Relaxed structures from a DFT study of interstitial Pt in ZrSiO4 (I41/amd)

They can include metastable forms and reference structures, such as a clean host or a free molecule. Learned potentials proposed many of the starting structures, and made any amorphous part.

A periodic cell (O64PtSi16Zr16, charge -1, net moment 1 μB), relaxed in HSE06 with forces of up to 0.11 eV/Å left:
97
Lattice="6.6226 -6.6226 5.988 6.6226 6.6226 5.988 -6.6226 -6.6226 5.988" pbc="T T T"
Pt 1.644 0.091 1.492
O 1.201 -2.07 2.742
O -1.216 -1.658 2.658
Si -0.008 -1.737 3.746
Zr 3.32 1.665 3.758
O 3.35 -2.897 4.189
O 3.276 -0.45 4.16
O 0.046 -0.469 4.77
O -0.101 -2.898 4.879
Si 3.304 -1.66 5.238
Zr -0.031 -4.978 5.253
O -4.488 -4.694 5.509
O -2.117 -4.954 5.631
O 4.479 -4.931 5.604
O 2.061 -4.975 5.665
O 2.086 1.632 5.689
O 4.511 1.623 5.654
O 2.085 -1.683 6.311
O 4.519 -1.641 6.315
Si 3.297 -4.968 6.715
Si -3.348 -4.904 6.703
Zr -0.014 -1.666 6.73
Zr 6.621 -1.658 6.728
Si 3.307 1.633 6.744
Zr 6.574 4.855 6.716
O 6.224 -6.06 7.09
O 6.563 2.787 7.119
O -0.01 -6.184 7.17
O -0.022 -3.755 7.175
O 6.645 -3.7 7.161
O 6.63 0.398 7.164
O 3.303 -6.184 7.791
O 3.317 -3.755 7.785
O -3.351 -3.7 7.8
O 3.314 0.421 7.821
O 3.317 2.861 7.804
O -2.935 -6.061 7.869
Zr -3.281 -8.39 8.245
Zr 3.316 -8.277 8.223
Si -0.004 -4.968 8.246
Zr 3.307 -1.665 8.232
Si 6.616 1.614 8.235
Si 6.644 -4.905 8.258
O -1.187 -8.288 8.645
O 1.209 -1.683 8.65
O -1.226 -1.641 8.647
O 1.234 -8.288 8.657
O 7.83 -1.652 8.676
O 5.4 -1.641 8.652
O 1.232 -4.975 9.295
O 5.412 -4.954 9.33
O 5.401 1.632 9.305
O 7.826 1.63 9.312
O -1.187 -4.931 9.356
O 7.783 -4.691 9.454
Si 0.015 -8.284 9.723
Zr 3.323 -4.979 9.709
Si -0.009 -1.661 9.723
Si 6.604 -1.649 9.739
Zr 9.915 1.639 9.726
Zr 3.304 1.668 9.72
O 3.361 -9.458 10.102
O 3.313 -7.051 10.14
O 3.394 -2.899 10.082
O 9.943 -2.874 10.157
O 3.249 -0.468 10.19
O 9.913 -0.444 10.155
O -0.026 -9.498 10.792
O 0.003 -7.067 10.793
O -0.056 -2.898 10.772
O 6.556 -2.834 10.848
O 0.017 -0.451 10.801
O 6.603 -0.428 10.809
Zr -0.026 -11.581 11.202
Si 3.313 -8.271 11.21
Zr 0.002 -4.986 11.221
Zr 6.613 -4.955 11.231
Si 3.303 -1.736 11.214
Si 9.901 -1.66 11.226
O 2.09 -4.992 11.638
O 4.516 -4.991 11.644
O 2.093 -2.066 12.219
O 2.086 -8.274 12.273
O 4.517 -8.262 12.296
O 4.509 -1.658 12.302
O 8.682 -1.664 12.292
O 11.102 -1.664 12.305
Si 3.301 -5.009 12.714
Zr 6.599 -1.654 12.729
O 6.603 -6.202 13.129
O 6.6 -3.762 13.145
O 3.286 -6.225 13.785
O 3.354 -3.836 13.829
Zr 3.296 -8.281 14.218
Si 6.61 -4.989 14.206
O 5.405 -5 15.295
O 7.832 -4.991 15.259

A periodic cell (O64PtSi16Zr16, charge -2), relaxed in HSE06 with forces of up to 0.26 eV/Å left:
97
Lattice="6.6226 -6.6226 5.988 6.6226 6.6226 5.988 -6.6226 -6.6226 5.988" pbc="T T T"
O 1.185 -1.798 2.687
O -1.231 -1.658 2.661
Zr 3.376 1.625 3.653
Si -0.032 -1.68 3.754
O 3.355 -2.912 4.21
O 3.455 -0.48 4.186
O -0.038 -2.877 4.84
O -0.011 -0.439 4.789
Zr -0.009 -4.976 5.248
Si 3.332 -1.673 5.266
O -2.107 -4.954 5.527
O 2.099 -4.949 5.618
O -4.492 -4.764 5.558
O 4.514 -4.967 5.658
O 2.046 1.603 5.671
O 4.512 1.575 5.751
O 2.077 -1.661 6.296
O 4.518 -1.687 6.369
Si 3.286 -4.976 6.719
Zr -0.025 -1.693 6.748
Zr 6.613 -1.636 6.736
Si 3.253 1.611 6.746
Zr 6.604 4.922 6.732
Si -3.178 -5.026 6.785
O 0.21 -6.2 7.088
O -0.124 -3.774 7.148
O 6.56 -3.707 7.148
O 6.413 -6.118 7.186
O 6.638 0.417 7.186
O 6.575 2.853 7.163
Pt -4.524 -6.497 7.728
O 3.277 -6.203 7.781
O 3.228 -3.763 7.795
O -3.335 -3.668 7.752
O 3.241 0.405 7.845
O 3.268 2.852 7.807
O -1.946 -5.659 7.893
Zr 3.317 -8.296 8.221
Si -0.34 -5.037 8.215
Si 6.606 1.641 8.241
Zr -3.145 -8.432 8.294
Si 6.481 -4.875 8.269
Zr 3.288 -1.667 8.255
O -1.117 -8.297 8.635
O 7.811 -1.664 8.649
O 1.27 -8.285 8.679
O 1.19 -1.682 8.652
O 5.38 -1.654 8.671
O -1.234 -1.628 8.691
O 1.059 -5.063 9.262
O 5.256 -4.922 9.316
O 5.387 1.638 9.287
O 7.827 1.668 9.308
O 7.657 -4.759 9.392
O -1.18 -4.535 9.605
Si 0.059 -8.266 9.744
Zr 3.148 -4.983 9.692
Si 6.602 -1.658 9.729
Zr 9.925 1.614 9.743
Si -0.006 -1.633 9.751
Zr 3.279 1.668 9.752
O 3.355 -9.455 10.111
O 3.294 -7.048 10.144
O 3.311 -2.898 10.121
O 9.872 -2.889 10.141
O 3.247 -0.475 10.191
O 9.916 -0.456 10.173
O -0.005 -9.481 10.805
O -0.035 -7.053 10.809
O 6.574 -2.835 10.841
O 0.034 -0.405 10.824
O 6.623 -0.428 10.778
O 0.029 -2.8 10.872
Zr 0.042 -11.552 11.222
Si 3.307 -8.269 11.216
Zr -0.04 -4.925 11.239
Zr 6.576 -4.95 11.233
Si 3.28 -1.713 11.244
Si 9.918 -1.695 11.219
O 2.063 -4.983 11.64
O 4.493 -4.999 11.661
O 2.072 -8.262 12.266
O 4.518 -8.253 12.296
O 2.044 -1.944 12.257
O 4.519 -1.694 12.305
O 8.714 -1.696 12.301
O 11.142 -1.693 12.285
Si 3.28 -5.026 12.717
Zr 6.641 -1.616 12.704
O 6.6 -3.758 13.144
O 6.582 -6.211 13.154
O 3.261 -6.236 13.795
O 3.299 -3.843 13.828
Zr 3.291 -8.322 14.223
Si 6.591 -4.98 14.208
O 5.388 -4.975 15.301
O 7.807 -4.969 15.275

A periodic cell (O64PtSi16Zr16, charge -3, net moment 1 μB), relaxed in HSE06 with forces of up to 0.13 eV/Å left:
97
Lattice="6.6226 -6.6226 5.988 6.6226 6.6226 5.988 -6.6226 -6.6226 5.988" pbc="T T T"
O -1.224 -1.654 2.681
O 1.213 -1.861 2.753
Zr 3.362 1.63 3.629
Si -0.026 -1.693 3.768
O 3.362 -2.907 4.204
O 3.421 -0.468 4.166
O -0.008 -0.442 4.799
O -0.067 -2.883 4.866
Si 3.323 -1.663 5.245
Zr -0.019 -4.983 5.253
O -2.121 -4.982 5.542
O -4.493 -4.73 5.549
O 2.087 -4.945 5.627
O 4.502 -4.948 5.645
O 2.051 1.611 5.677
O 4.531 1.559 5.782
O 2.073 -1.663 6.286
O 4.509 -1.666 6.355
Si 3.284 -4.972 6.715
Zr 6.611 -1.624 6.725
Zr 6.671 4.946 6.747
Si -3.208 -5.042 6.795
Zr -0.027 -1.697 6.751
Si 3.26 1.613 6.751
O 0.198 -6.199 7.094
O 6.332 -6.061 7.183
O -0.145 -3.78 7.157
O 6.561 -3.673 7.159
O 6.65 0.399 7.199
O 6.616 2.826 7.162
Pt -4.623 -6.492 7.684
O -3.326 -3.662 7.742
O 3.269 -6.19 7.785
O 3.232 -3.755 7.783
O 3.271 2.854 7.811
O -1.968 -5.675 7.894
O 3.232 0.407 7.853
Zr -3.204 -8.412 8.248
Zr 3.338 -8.293 8.208
Si -0.353 -5.043 8.225
Si 6.617 1.634 8.244
Si 6.469 -4.852 8.27
Zr 3.291 -1.664 8.25
O -1.137 -8.297 8.629
O 1.193 -1.689 8.637
O 1.268 -8.289 8.68
O 7.817 -1.668 8.651
O -1.23 -1.625 8.688
O 5.383 -1.638 8.669
O 1.06 -5.054 9.258
O 5.258 -4.899 9.335
O 5.39 1.633 9.289
O 7.827 1.657 9.325
O 7.654 -4.759 9.393
O -1.19 -4.544 9.608
Si 0.044 -8.267 9.733
Zr 3.145 -4.984 9.689
Si 6.606 -1.656 9.728
Si 0.003 -1.627 9.748
Zr 9.927 1.625 9.745
Zr 3.278 1.666 9.758
O 3.371 -9.455 10.11
O 3.303 -7.047 10.14
O 3.362 -2.901 10.086
O 9.875 -2.873 10.14
O 3.221 -0.491 10.2
O 9.91 -0.445 10.169
O -0.018 -9.48 10.799
O -0.038 -7.052 10.8
O 6.574 -2.834 10.839
O 0.059 -0.381 10.79
O 6.632 -0.427 10.776
O 0.053 -2.797 10.854
Zr 0.042 -11.56 11.235
Si 3.31 -8.268 11.212
Zr 6.578 -4.949 11.233
Si 3.301 -1.744 11.243
Si 9.921 -1.68 11.224
Zr -0.043 -4.905 11.252
O 2.072 -5.012 11.629
O 4.498 -4.992 11.673
O 2.071 -8.263 12.257
O 4.517 -8.244 12.298
O 2.147 -2.156 12.266
O 4.553 -1.664 12.29
O 8.704 -1.694 12.296
O 11.123 -1.65 12.297
Si 3.279 -5.024 12.72
Zr 6.644 -1.616 12.714
O 6.598 -3.761 13.144
O 6.585 -6.211 13.156
O 3.258 -6.242 13.791
O 3.33 -3.861 13.851
Zr 3.288 -8.319 14.227
Si 6.595 -4.981 14.212
O 5.396 -4.982 15.306
O 7.814 -4.957 15.27

A periodic cell (O64PtSi16Zr16, charge -4), relaxed in HSE06:
97
Lattice="6.6226 -6.6226 5.988 6.6226 6.6226 5.988 -6.6226 -6.6226 5.988" pbc="T T T"
O 1.219 -1.892 2.692
O -1.208 -1.638 2.669
Zr 3.255 1.673 3.637
Si 0.015 -1.696 3.745
O 3.267 -2.8 4.105
O 3.337 -0.408 4.137
O 0.05 -0.471 4.802
O -0.014 -2.89 4.854
Si 3.311 -1.629 5.216
Zr 0.115 -4.992 5.301
O 4.543 -4.55 5.382
O -4.381 -4.646 5.498
O -2.04 -4.992 5.564
O 2.28 -5.045 5.688
O 2.09 1.619 5.68
O 4.544 1.589 5.766
O 2.101 -1.689 6.308
O 4.524 -1.636 6.296
Si 3.687 -5.066 6.729
Zr -0.006 -1.696 6.742
Zr 6.631 -1.667 6.73
Zr 6.565 4.947 6.742
Si -3.198 -5.033 6.772
Si 3.291 1.616 6.759
O 5.363 -5.77 7.05
O 0.17 -6.219 7.119
O -0.13 -3.802 7.166
O 6.61 -3.672 7.202
O 6.685 0.41 7.188
O 6.623 2.847 7.158
Pt -4.966 -6.361 7.483
O 3.142 -6.219 7.85
O 3.443 -3.803 7.802
O -3.298 -3.672 7.765
O 3.28 0.389 7.828
O 3.287 2.853 7.819
O -2.051 -5.768 7.916
Zr -3.256 -8.3 8.226
Zr 3.306 -8.261 8.237
Si -0.372 -5.064 8.239
Si 6.513 -5.034 8.196
Zr 3.318 -1.696 8.226
Si 6.649 1.641 8.244
O -1.166 -8.328 8.651
O 1.246 -8.308 8.673
O 1.21 -1.689 8.662
O -1.212 -1.636 8.671
O 5.395 -1.625 8.655
O 7.836 -1.646 8.673
O 1.033 -5.043 9.28
O 5.426 1.643 9.283
O 7.856 1.672 9.337
O 5.353 -4.993 9.404
O 7.692 -4.644 9.471
O -1.231 -4.551 9.586
Si 0.032 -8.285 9.74
Zr 3.197 -4.992 9.668
Si 6.609 -1.646 9.731
Zr 9.97 1.697 9.733
Si 0.001 -1.629 9.752
Zr 3.334 1.682 9.758
O 3.414 -9.424 10.096
O 3.327 -2.89 10.114
O 9.877 -2.855 10.137
O 3.287 -7.038 10.176
O 3.263 -0.471 10.166
O 9.977 -0.435 10.165
O 0.058 -9.477 10.819
O -0.042 -7.057 10.791
O -0.026 -0.407 10.831
O 6.646 -0.415 10.78
O 0.042 -2.799 10.863
O 6.519 -2.801 10.86
Si 3.325 -8.269 11.225
Zr -0.035 -4.925 11.223
Zr 6.601 -4.941 11.2
Si 3.296 -1.695 11.224
Si 9.902 -1.663 11.217
Zr 0.057 -11.571 11.329
O 2.078 -4.951 11.62
O 4.508 -4.98 11.673
O 2.099 -8.268 12.283
O 4.54 -8.248 12.299
O 2.091 -1.89 12.275
O 8.687 -1.685 12.282
O 11.099 -1.706 12.306
O 4.519 -1.639 12.301
Si 3.286 -4.983 12.713
Zr 6.627 -1.638 12.72
O 6.655 -6.234 13.128
O 6.648 -3.769 13.137
O 3.25 -6.213 13.768
O 3.31 -3.776 13.798
Zr 3.304 -8.291 14.225
Si 6.643 -5.007 14.197
O 5.389 -5.033 15.188
O 7.844 -5.003 15.276

A periodic cell (O64PtSi16Zr16, charge +4), relaxed in DD-RSH-CAM with forces of up to 0.13 eV/Å left:
97
Lattice="6.6226 -6.6226 5.988 6.6226 6.6226 5.988 -6.6226 -6.6226 5.988" pbc="T T T"
Pt 1.645 0.118 1.493
O -1.196 -1.729 2.635
O 1.265 -1.463 2.673
Si -0.03 -1.606 3.747
Zr 3.448 1.691 3.81
O 3.357 -0.469 4.13
O 3.349 -2.892 4.192
O 0.071 -2.84 4.769
O -0.041 -0.389 4.799
Zr 0.028 -4.963 5.203
Si 3.315 -1.647 5.253
O -2.107 -4.874 5.54
O 4.467 -5.012 5.641
O 2.09 1.638 5.563
O 2.077 -4.987 5.666
O 4.521 1.673 5.651
O -4.601 -5.132 6.118
O 2.097 -1.647 6.309
O 4.52 -1.643 6.323
Zr 6.377 4.77 6.614
Zr -0.003 -1.669 6.74
Zr 6.611 -1.644 6.747
Si 3.269 1.651 6.685
Si 3.274 -4.976 6.751
Si -3.094 -4.866 6.752
O -0.044 -6.179 7.133
O -0.014 -3.767 7.137
O 6.413 -3.768 7.08
O 6.632 0.426 7.134
O 6.665 2.831 7.13
O 6.346 -6.236 7.213
O -3.053 -6.236 7.748
O 3.338 -6.179 7.828
O 3.308 -3.767 7.824
O 3.282 0.453 7.77
O 3.272 2.858 7.764
O -3.12 -3.768 7.881
Si 0.019 -4.976 8.209
Si 6.388 -4.866 8.208
Zr 3.296 -1.668 8.221
Si 6.643 1.619 8.209
Zr -3.084 -8.475 8.348
Zr 3.274 -8.267 8.254
O 1.239 -8.259 8.644
O 7.805 -1.712 8.634
O -1.226 -1.643 8.638
O -1.136 -8.331 8.673
O 5.387 -1.685 8.667
O 1.197 -1.647 8.651
O 7.895 -5.132 8.843
O 5.423 1.656 9.249
O -1.173 -5.011 9.32
O 1.217 -4.987 9.294
O 7.829 1.633 9.304
O 5.401 -4.873 9.42
Zr 3.38 1.661 9.58
Si 0.077 -8.295 9.747
Si 6.607 -1.683 9.728
Si -0.021 -1.647 9.707
Zr 9.886 1.59 9.747
Zr 3.265 -4.964 9.758
O 3.257 -9.527 10.145
O 9.873 -2.887 10.149
O 9.89 -0.469 10.138
O 3.321 -7.089 10.151
O 3.223 -2.84 10.191
O 3.334 -0.388 10.162
O 0.043 -9.51 10.8
O 0.026 -7.092 10.811
O -0.055 -2.892 10.769
O 6.659 -2.904 10.805
O -0.063 -0.47 10.83
O 6.596 -0.466 10.799
Zr -0.154 -11.554 11.152
Si 3.309 -8.306 11.221
Zr 0.03 -5.033 11.202
Si 9.839 -1.672 11.202
Si 3.324 -1.606 11.213
Zr 6.537 -4.963 11.369
O 2.088 -4.989 11.645
O 4.494 -4.966 11.7
O 2.111 -8.334 12.315
O 4.529 -8.307 12.282
O 4.489 -1.728 12.326
O 11.052 -1.708 12.276
O 8.677 -1.636 12.305
O 2.029 -1.462 12.289
Si 3.274 -5.004 12.74
Zr 6.643 -1.644 12.696
O 6.634 -6.169 13.179
O 6.645 -3.764 13.184
O 3.285 -6.197 13.815
O 3.252 -3.792 13.819
Zr 3.305 -8.267 14.201
Si 6.648 -4.972 14.264
O 5.395 -4.95 15.298
O 7.826 -4.984 15.386

A periodic cell (O64PtSi16Zr16, charge +3, net moment 1 μB), relaxed in DD-RSH-CAM:
97
Lattice="6.6226 -6.6226 5.988 6.6226 6.6226 5.988 -6.6226 -6.6226 5.988" pbc="T T T"
Pt 1.675 0.172 1.518
O -1.217 -1.727 2.665
O 1.224 -1.683 2.69
Si -0.025 -1.66 3.762
Zr 3.436 1.703 3.8
O 3.331 -0.458 4.126
O 3.36 -2.879 4.199
O 0.021 -2.859 4.834
O -0.014 -0.412 4.789
Zr 0.04 -4.969 5.224
Si 3.314 -1.635 5.255
O -2.034 -4.849 5.574
O 2.092 1.648 5.588
O 2.103 -4.972 5.675
O 4.498 -4.988 5.655
O 4.513 1.669 5.663
O -4.493 -4.952 5.824
O 2.099 -1.642 6.316
O 4.52 -1.619 6.326
Si -3.122 -4.817 6.707
Zr 6.618 -1.638 6.748
Si 3.271 1.658 6.715
Zr 6.431 4.795 6.681
Si 3.303 -4.962 6.759
Zr -0.001 -1.674 6.756
O 6.467 -3.755 7.095
O 6.635 2.822 7.141
O -0.015 -6.178 7.156
O 6.348 -6.214 7.236
O 0.011 -3.759 7.172
O 6.634 0.427 7.152
O -3.022 -6.166 7.731
O 3.34 -6.166 7.836
O 3.32 -3.753 7.832
O 3.277 0.46 7.799
O 3.272 2.866 7.794
O -3.167 -3.734 7.865
Si 0.024 -4.973 8.231
Si 6.41 -4.859 8.223
Zr 3.303 -1.647 8.236
Si 6.63 1.619 8.232
Zr -3.139 -8.447 8.331
Zr 3.283 -8.265 8.264
O 7.818 -1.694 8.648
O -1.157 -8.312 8.674
O 1.23 -8.26 8.655
O 5.399 -1.685 8.673
O -1.216 -1.641 8.667
O 1.206 -1.636 8.671
O 7.893 -5.086 8.915
O -1.174 -4.985 9.335
O 1.218 -4.981 9.32
O 5.414 1.647 9.273
O 7.831 1.644 9.315
O 5.398 -4.86 9.42
Si 0.054 -8.281 9.747
Si 6.618 -1.683 9.737
Si -0.007 -1.64 9.737
Zr 3.347 1.676 9.663
Zr 3.269 -4.951 9.766
Zr 9.907 1.611 9.763
O 3.279 -9.489 10.155
O 3.316 -7.061 10.164
O 9.896 -2.876 10.165
O 3.233 -2.836 10.202
O 9.907 -0.458 10.16
O 3.354 -0.394 10.174
O 0.027 -9.493 10.803
O 0.017 -7.077 10.814
O -0.029 -2.877 10.804
O 6.669 -2.907 10.806
O 6.607 -0.472 10.813
O -0.033 -0.455 10.851
Zr -0.09 -11.548 11.161
Si 3.311 -8.276 11.235
Zr 0.023 -5.013 11.225
Si 9.87 -1.663 11.225
Si 3.332 -1.605 11.231
Zr 6.555 -4.976 11.347
O 2.09 -4.973 11.667
O 4.501 -4.97 11.701
O 2.108 -8.296 12.32
O 4.526 -8.277 12.304
O 4.506 -1.725 12.332
O 11.081 -1.696 12.3
O 8.694 -1.637 12.317
O 2.065 -1.465 12.319
Si 3.285 -4.995 12.75
Zr 6.643 -1.647 12.711
O 6.622 -6.172 13.168
O 6.63 -3.765 13.173
O 3.292 -6.185 13.829
O 3.278 -3.785 13.828
Zr 3.311 -8.255 14.221
Si 6.632 -4.971 14.25
O 5.403 -4.955 15.308
O 7.82 -4.975 15.351

A periodic cell (O64PtSi16Zr16, charge +2), relaxed in DD-RSH-CAM:
97
Lattice="6.6226 -6.6226 5.988 6.6226 6.6226 5.988 -6.6226 -6.6226 5.988" pbc="T T T"
O -1.207 -1.728 2.64
O 1.216 -1.432 2.612
Si -0.026 -1.598 3.728
Zr 3.333 1.683 3.822
O 3.302 -2.877 4.146
O 3.311 -0.456 4.116
O 0.083 -2.836 4.753
O -0.05 -0.403 4.801
Zr 0.035 -4.949 5.204
Si 3.301 -1.648 5.22
O 2.087 -4.993 5.643
O 4.478 -4.975 5.629
O -2.083 -4.861 5.563
O 2.113 1.632 5.66
O 4.519 1.643 5.656
O -4.567 -5.053 5.969
O 4.514 -1.661 6.292
O 2.096 -1.641 6.298
Zr 6.506 4.802 6.642
Si 3.281 -4.989 6.732
Si -3.119 -4.865 6.745
Zr -0.002 -1.642 6.727
Zr 6.613 -1.646 6.739
Si 3.311 1.632 6.737
O -0.037 -6.167 7.137
O -0.021 -3.753 7.137
O 6.538 -3.736 7.141
O 6.628 0.424 7.133
O 6.624 2.823 7.131
O 6.298 -6.141 7.22
Pt -5.018 -6.411 7.381
O -3.06 -6.218 7.708
O 3.304 -6.196 7.804
O 3.282 -3.774 7.782
O 3.321 0.43 7.819
O 3.309 2.837 7.812
O -3.208 -3.76 7.875
Zr -3.18 -8.448 8.235
Zr 3.289 -8.293 8.245
Si -0.017 -4.963 8.216
Zr 3.305 -1.696 8.218
Si 6.63 1.617 8.21
Si 6.506 -4.834 8.305
O 1.219 -8.276 8.647
O -1.219 -1.627 8.641
O 5.403 -1.644 8.648
O -1.182 -8.322 8.655
O 1.203 -1.664 8.652
O 7.82 -1.669 8.657
O -1.218 -4.987 9.311
O 1.189 -4.977 9.294
O 5.42 1.636 9.269
O 7.836 1.647 9.282
O 5.328 -4.887 9.366
O 7.732 -4.805 9.391
Si 0.03 -8.297 9.728
Zr 3.274 -4.993 9.733
Si -0.014 -1.652 9.712
Si 6.608 -1.639 9.731
Zr 3.354 1.613 9.653
Zr 9.91 1.609 9.726
O 3.315 -7.116 10.141
O 3.338 -2.896 10.089
O 3.251 -9.549 10.161
O 9.912 -2.876 10.165
O 3.281 -0.46 10.211
O 9.919 -0.461 10.153
O 0.01 -9.509 10.795
O 0.005 -7.091 10.796
O -0.069 -2.894 10.764
O 6.595 -2.825 10.838
O -0.015 -0.473 10.837
O 6.615 -0.418 10.792
Zr -0.122 -11.555 11.19
Si 3.301 -8.322 11.223
Zr 0.008 -5.016 11.191
Si 3.312 -1.741 11.212
Si 9.892 -1.666 11.225
Zr 6.592 -4.927 11.271
O 2.089 -5.003 11.641
O 4.505 -4.989 11.669
O 2.102 -8.319 12.312
O 4.522 -8.324 12.284
O 2.108 -1.953 12.267
O 4.521 -1.728 12.302
O 8.702 -1.653 12.307
O 11.101 -1.699 12.295
Si 3.296 -5.02 12.718
Zr 6.63 -1.643 12.705
O 6.647 -6.176 13.164
O 6.65 -3.76 13.171
O 3.292 -6.216 13.8
O 3.322 -3.833 13.828
Zr 3.304 -8.273 14.22
Si 6.652 -4.974 14.241
O 5.418 -4.972 15.303
O 7.835 -4.986 15.363

A periodic cell (O64PtSi16Zr16, charge +1, net moment 1 μB), relaxed in DD-RSH-CAM with forces of up to 0.24 eV/Å left:
97
Lattice="6.6226 -6.6226 5.988 6.6226 6.6226 5.988 -6.6226 -6.6226 5.988" pbc="T T T"
O -1.222 -1.725 2.657
O 1.201 -1.703 2.659
Si -0.024 -1.67 3.742
Zr 3.326 1.68 3.798
O 3.288 -0.455 4.114
O 3.317 -2.876 4.156
O 0.017 -2.87 4.817
O -0.02 -0.44 4.787
Zr 0.037 -4.968 5.22
Si 3.3 -1.647 5.221
O 2.096 -4.986 5.649
O 4.486 -4.954 5.623
O -2.029 -4.867 5.59
O -4.45 -4.892 5.687
O 2.105 1.63 5.668
O 4.51 1.633 5.656
O 2.095 -1.649 6.3
O 4.512 -1.644 6.294
Si 3.297 -4.979 6.73
Si -3.157 -4.846 6.702
Zr -0.006 -1.662 6.729
Zr 6.613 -1.66 6.735
Si 3.306 1.634 6.744
Zr 6.521 4.821 6.682
O 6.577 -3.747 7.142
O 6.631 0.413 7.144
O 6.597 2.807 7.128
O -0.016 -6.178 7.152
O 6.218 -6.142 7.196
O -0.003 -3.758 7.163
Pt -5.042 -6.382 7.368
O -3.036 -6.155 7.722
O 3.305 -6.189 7.801
O 3.298 -3.766 7.788
O -3.245 -3.736 7.844
O 3.311 0.43 7.824
O 3.301 2.843 7.815
Zr -3.233 -8.417 8.239
Zr 3.293 -8.289 8.241
Si -0.008 -4.972 8.228
Zr 3.307 -1.68 8.222
Si 6.62 1.613 8.22
Si 6.54 -4.875 8.29
O 5.407 -1.657 8.648
O -1.218 -1.637 8.649
O -1.197 -8.314 8.654
O 1.211 -8.285 8.651
O 1.205 -1.665 8.659
O 7.823 -1.675 8.661
O -1.211 -4.978 9.319
O 1.197 -4.983 9.307
O 5.415 1.627 9.282
O 7.834 1.65 9.286
O 5.352 -4.903 9.36
O 7.744 -4.792 9.416
Si 0.012 -8.298 9.726
Zr 3.287 -4.985 9.726
Si -0.012 -1.658 9.723
Si 6.609 -1.653 9.733
Zr 3.33 1.641 9.7
Zr 9.919 1.625 9.734
O 3.29 -9.499 10.14
O 3.305 -7.085 10.146
O 3.337 -2.892 10.101
O 9.918 -2.876 10.162
O 3.293 -0.464 10.198
O 9.92 -0.459 10.157
O -0.003 -9.507 10.795
O -0.001 -7.09 10.797
O -0.055 -2.892 10.779
O 6.585 -2.834 10.842
O -0.009 -0.471 10.832
O 6.618 -0.433 10.795
Zr -0.081 -11.569 11.194
Si 3.303 -8.293 11.222
Zr -0.001 -5.008 11.203
Si 3.316 -1.728 11.214
Si 9.896 -1.668 11.227
Zr 6.596 -4.947 11.253
O 2.087 -4.987 11.649
O 4.501 -4.99 11.661
O 2.097 -8.298 12.303
O 4.515 -8.296 12.293
O 2.11 -1.917 12.274
O 4.516 -1.709 12.307
O 8.7 -1.659 12.304
O 11.101 -1.702 12.3
Si 3.297 -5.008 12.72
Zr 6.621 -1.653 12.715
O 6.627 -6.187 13.15
O 6.629 -3.77 13.16
O 3.291 -6.206 13.802
O 3.333 -3.821 13.826
Zr 3.302 -8.27 14.224
Si 6.632 -4.983 14.227
O 5.414 -4.986 15.301
O 7.825 -4.991 15.324

A periodic cell (O64PtSi16Zr16), relaxed in DD-RSH-CAM with forces of up to 0.29 eV/Å left:
97
Lattice="6.6226 -6.6226 5.988 6.6226 6.6226 5.988 -6.6226 -6.6226 5.988" pbc="T T T"
Pt 1.652 0.293 1.495
O 1.203 -1.906 2.693
O -1.198 -1.668 2.652
Si -0.004 -1.694 3.746
Zr 3.313 1.689 3.77
O 3.285 -0.448 4.136
O 3.35 -2.868 4.178
O 0.034 -0.44 4.771
O -0.04 -2.865 4.858
Zr 0.007 -4.955 5.243
Si 3.312 -1.639 5.237
O -4.432 -4.644 5.484
O -2.071 -4.914 5.625
O 4.513 -4.946 5.635
O 4.51 1.641 5.649
O 2.103 -4.958 5.659
O 2.105 1.641 5.683
O 2.103 -1.651 6.31
O 4.522 -1.62 6.308
Si 3.317 -4.952 6.728
Si -3.298 -4.852 6.667
Zr -0.001 -1.647 6.731
Zr 6.623 -1.645 6.737
Si 3.315 1.649 6.743
Zr 6.575 4.857 6.711
O 6.596 -3.719 7.148
O 6.577 2.816 7.123
O -0.001 -6.161 7.166
O 6.309 -6.132 7.192
O -0.004 -3.742 7.173
O 6.641 0.429 7.157
O 3.313 -6.161 7.803
O -3.003 -6.131 7.775
O -3.283 -3.719 7.819
O 3.316 -3.741 7.794
O 3.324 0.446 7.82
O 3.321 2.87 7.802
Zr 3.32 -8.255 8.229
Si -0.005 -4.952 8.24
Zr 3.315 -1.648 8.236
Si 6.632 1.635 8.231
Zr -3.266 -8.387 8.257
Si 6.611 -4.852 8.301
O -1.192 -8.291 8.655
O 1.221 -8.271 8.655
O 1.21 -1.651 8.657
O 7.831 -1.654 8.671
O -1.21 -1.621 8.657
O 5.414 -1.63 8.658
O 1.208 -4.958 9.31
O -1.201 -4.947 9.332
O 5.383 -4.915 9.344
O 5.431 1.654 9.302
O 7.845 1.668 9.296
O 7.746 -4.644 9.483
Si 0.015 -8.277 9.726
Zr 3.308 -4.953 9.722
Si 0 -1.639 9.729
Si 6.614 -1.629 9.742
Zr 9.934 1.641 9.748
Zr 3.333 1.699 9.704
O 3.376 -9.417 10.092
O 3.351 -2.863 10.111
O 3.305 -7.031 10.153
O 9.947 -2.86 10.162
O 3.278 -0.44 10.198
O 9.929 -0.445 10.158
O -0.012 -9.483 10.795
O 0.006 -7.069 10.799
O -0.038 -2.868 10.788
O 0.026 -0.449 10.831
O 6.628 -0.408 10.802
O 6.558 -2.796 10.864
Zr -0.002 -11.559 11.202
Si 3.32 -8.251 11.214
Zr -0.002 -4.979 11.212
Zr 6.603 -4.923 11.249
Si 3.316 -1.693 11.223
Si 9.919 -1.654 11.23
O 2.09 -4.954 11.658
O 4.503 -4.969 11.654
O 2.105 -8.276 12.285
O 4.52 -8.252 12.3
O 2.109 -1.904 12.276
O 4.51 -1.668 12.318
O 11.127 -1.668 12.3
O 8.713 -1.647 12.301
Si 3.303 -4.987 12.725
Zr 6.616 -1.632 12.722
O 6.61 -6.176 13.136
O 6.613 -3.753 13.154
O 3.294 -6.193 13.798
O 3.358 -3.807 13.833
Zr 3.309 -8.266 14.224
Si 6.62 -4.974 14.215
O 5.424 -4.981 15.308
O 7.83 -4.982 15.275
